Calculated properties

MnFe3Ni3Co (space group Pmm2), at 3 GPa by MEAM (force field) → volume 11.3 Å³/atom
hexagonal WSi2 (space group P6222), +1% biaxial strain in the (11-20) plane by r²SCAN+rVV10 → volume 13.5 Å³/atom [experiment: unstrained WSi2 (I4/mmm): volume = 13.48 Å³/atom (diffraction)]
PtTl4 intermetallic (space group Im-3m, no. 229) by DFT-r2SCAN → volume 29.2 Å³/atom
hafnium zirconium oxide Hf3ZrO8 (space group P-42m, no. 111) by PET-OMAD-S (machine-learned potential) → volume 10.9 Å³/atom